C12OBr10 (P-1): theory against experiment

### Volume
| source | value | notes |
|---|---|---|
| measured | 20.59 Å³/atom | 100 K, diffraction |
| r2SCAN+rVV10 | 20.12 Å³/atom | calculated |